| formula | space group | case | theory | remark | result | expt. |
|---|---|---|---|---|---|---|
| galena (PbS) | Fm-3m | +0.8% uniaxial strain along [001] | r²SCAN | - | V/N 26.7 Å3/atom | unstrained PbS (Fm-3m): volume = 26.06 Å³/atom (250 K, diffraction) |
| Sr2AlNbO6 | P4/mmm | -2% biaxial strain in the (100) plane | r²SCAN | doubtful | average electron effective mass 0.43 mₑ | - |